K3ScIn2O6 [C2/m, #12] / r2SCAN / magnitude of the In quadrupole coupling constant 109 MHz / highest nuclear quadrupole resonance frequency of indium 18.1 MHz
Hf4SnAsN2 [P-6m2], 119Sn Mössbauer spectrum / r2SCAN / Sn Mössbauer shift δ (w.r.t. CaSnO3 or SnO2) 1.95 mm/s / tin quadrupole splitting Δ 1.88 mm/s / EFG Vzz (Sn) -22.7 ×10²¹ V/m² / quadrupole asymmetry parameter for tin 0.00
NaAcCoO4 [P21/m] / r2SCAN+U / energy offset ΔE to the next same-spin valence band 0.01 eV
Ba3SbP [P21/c, #14] / r2SCAN+rVV10 shifted to the HSE06 gap / static index of refraction (electronic only) 2.94 / ion-clamped dielectric constant 8.67 / RI at 589 nm 3.62 / long-wavelength Δn 0.184 / Δn at 589 nm 0.443 / direct absorption edge (α = 1 μm⁻¹) 1.45 eV
Sc2MgPt4Ga [P4/mmm, #123] / r2SCAN / occupation n_4p per Ga atom 2.5 / band center ε_4p − EF of occupied Ga states -4.03 eV
NaPuO2 [C2/c, #15] / r2SCAN+U / mean Bader effective charge QB of Na 0.86 e / mean Bader effective charge QB of Pu 1.99 e / mean Bader effective charge QB of O -1.42 e
Ba2Cu2TeSF2 [P4mm, #99] / r2SCAN / NN Cu–S separation 2.46 Å / NN Ba–F separation 2.62 Å / NN Cu–Te separation 2.65 Å
C14H14F2N2NiO10S2 [P-1] / r2SCAN+rVV10 / me* at 16° from the (100) plane normal 2.6 m0 / effective mass mn* for electrons 9° away from [011] 3.7 m0 / effective mass mn* for electrons 17° away from [01−1] 11 m0
K2CeInCl8 [P2/m] / r2SCAN+U / E_f -2.07 eV atom⁻¹
Ac2MgN2I2 [I4/mmm, #139] / r2SCAN+rVV10 / ab-plane hole mass 0.68 m0
Sr2BiIrO6 [R-3, #148] / r2SCAN / NN Ir–O separation 1.98 Å / NN Bi–O separation 2.30 Å / NN Sr–O separation 2.50 Å
Fe8Co2Ga [C2/m, #12] / r2SCAN / Js 2.24 T / spin polarization at EF -32 %
ScZr3Ir2 [Pmc21, #26] / r2SCAN / imaginary part of the interband dielectric function at 3 eV 15 / imaginary part of the interband dielectric function at 5 eV 13
C2H8Br3CuNO [P-1] / r2SCAN+rVV10 shifted to the HSE06 gap / computed energy difference ΔE (absorption onset minus band gap) 0.01 eV / direct absorption edge (α = 10 μm⁻¹) 2.35 eV / α_dir(589 nm) 0.00 per μm / ideal solar conversion efficiency of a 0.5 micron thick PV cell without phonon-assisted absorption 14.6 %
Ba5Sb3F [I4/mcm, #140] / HSE06 / computed min. direct gap 1.29 eV / computed E_gap with SO coupling 0.95 eV / computed lowest direct energy gap with spin–orbit effects 1.13 eV
LaCo2Ni3 [Cmmm] / r2SCAN / Js 0.59 T / spin polarization at EF -46 %
AgBiW2O8 [C2/m] / HSE06 / computed energy band gap 3.91 eV
YBO3 [Ama2, #40] / r2SCAN shifted to the HSE06 gap / static index of refraction (electronic only) 1.75 / ion-clamped dielectric constant 3.07 / RI at 589 nm 1.77 / long-wavelength Δn 0.086 / Δn at 589 nm 0.090 / Abbe number Vd 60
NbW2Mo [Fm-3m, #225] / r2SCAN / imaginary part of the interband dielectric function at 3 eV 22 / imaginary part of the interband dielectric function at 5 eV 24
Sc2PtSn [P21/m, #11] / r2SCAN / Sc 3d partial density of states at the Fermi level per eV per Sc atom 0.26 / Pt 5d partial density of states at the Fermi level per eV per Pt atom 0.051 / Sn 5s partial density of states at the Fermi level per eV per Sn atom 0.005 / Sn 5p partial density of states at the Fermi level per eV per Sn atom 0.061
β-quartz GeO2 / r2SCAN / V/N 16.3 Å³ per atom; vs experiment: GeO2 (P42/mnm): volume 9.22 Å³/atom (diffraction)
YRhGe2 [Immm, #71] / r2SCAN / absorption cross section per unit volume of a small sphere in water from 400 to 700 nm 14 μm²/μm³ / absorption cross section per unit volume of a small sphere in water from 700 to 1350 nm 6.6 μm²/μm³
La4RhPSe2 [P2/m, #10] / r2SCAN+rVV10 / imaginary part of the interband dielectric function at 3 eV 9.0 / imaginary part of the interband dielectric function at 5 eV 8.5
Zr2Pd2CuAgIn2 [P-4m2, #115] / r2SCAN / Zr 4d partial density of states at the Fermi level per eV per Zr atom 0.82 / Pd 4d partial density of states at the Fermi level per eV per Pd atom 0.16 / Cu 3d partial density of states at the Fermi level per eV per Cu atom 0.12 / Ag 4d partial density of states at the Fermi level per eV per Ag atom 0.080 / In 5s partial density of states at the Fermi level per eV per In atom 0.013 / In 5p partial density of states at the Fermi level per eV per In atom 0.25
FeRh2Ir [Cmmm, #65] / r2SCAN / electronic density of states N(EF) with SO coupling 0.87 per eV per atom / atomization energy per atom with SOC 5.50 eV atom⁻¹
BaHfAu2Ga2 [P-6m2, #187] / r2SCAN / occupation n_4s per Ga atom 1.3 / band center ε_4s − EF of occupied Ga states -6.82 eV / occupation n_4p per Ga atom 2.8 / band center ε_4p − EF of occupied Ga states -2.95 eV
Pb3P2S8 [P213, #198] / r2SCAN+rVV10 / bulk modulus divided by modulus of rigidity 1.94 / speed of longitudinal sound waves 2.99 km/s / transverse speed of sound 1.65 km/s / average sound velocity 1.84 km/s / Debye characteristic temperature 187 K / glass limit of κ_lat 0.41 W/mK
Ru2MoSi [P4/mmm, #123] / r2SCAN / ρ × λ (worst axis) 19.2 ×10⁻¹⁶ Ω m²
Ho3Ru2Ge3 [Cmcm] / r2SCAN / compression modulus 113 GPa
Zr2NbIn [P4/mmm, #123] / r2SCAN / E_f -0.22 eV atom⁻¹
Hf2Zr3Rh [Cmmm] / r2SCAN / ρ × λ (worst axis) 18.8 ×10⁻¹⁶ Ω m²
ordered Hf1.5Ti1.5In [Pmmm, #47] / r2SCAN / E_f -0.17 eV atom⁻¹